First-principles data

formula & symmetry & case & measured & method & remark & top zone-centre optical mode [cm-1] \\
\hline
NiIrTiGe & I-4m2, tetragonal & - & - & PET-OMat-S (machine-learned potential) & without LO-TO splitting & 276 \\
Bi2ScNaO6 & R3, rhombohedral & - & - & DFT (PBEsol) & without LO-TO splitting & 544 \\
CaSrRa2Br8 & C2/m, monoclinic & uniaxially strained by +3% along [010] & - & DFT (r2SCAN) & without LO-TO splitting & 159 \\
Co6N & P-31m, trigonal & - & - & MACE-MPA-0 (machine-learned potential) & without LO-TO splitting & 475 \\
PdIn2SnBi & P3m1 & - & - & DFT (PBEsol) & without LO-TO splitting & 164 \\
SnHfO4 & I41/amd, tetragonal & - & - & PET-MAD-S 1.6 (machine-learned potential) & without LO-TO splitting & 871 \\
Al2GaP2Sb & Imm2, orthorhombic & - & - & PET-OMAD-S (machine-learned potential) & without LO-TO splitting & 411 \\
RhY & P63/mmc, hexagonal & - & - & DFT (PBEsol) & without LO-TO splitting & 189 \\
Zn2CdTe3 & Cmc21, orthorhombic & - & - & PET-MAD-S 1.6 (machine-learned potential) & without LO-TO splitting & 189 \\
Nb3MoS8 & R3m & - & - & rVV10 & without LO-TO splitting & 374 \\
beta-barium fluorozirconate & - & - & - & hybrid DFT (HSE06) & without LO-TO splitting & 558 \\
GaP & P63/mmc & at 2 GPa & GaP (F-43m) at ambient pressure: highest zone-centre phonon 364.8 cm⁻¹ (far-infrared ellipsometry) & GFN1-xTB (tight binding) & without LO-TO splitting & 229 \\
CdPb2I6 & P-31m, trigonal & - & - & rVV10 & without LO-TO splitting & 114 \\
SrO3 & Aea2, orthorhombic & - & - & MACE-MPA-0 (machine-learned potential) & doubtful: it relaxed to a cell whose proportions differ from the given one's by over 8%; without LO-TO splitting & 863 \\
FeV3 & Pm-3n, cubic & -2.25% biaxial strain in (001), no Poisson relaxation & - & hybrid DFT (HSE06) & without LO-TO splitting & 398 \\
SOCl2 (sulfurous oxychloride) & P21/m, monoclinic & under an applied pressure of 4 GPa & - & rVV10 & without LO-TO splitting & 1179 \\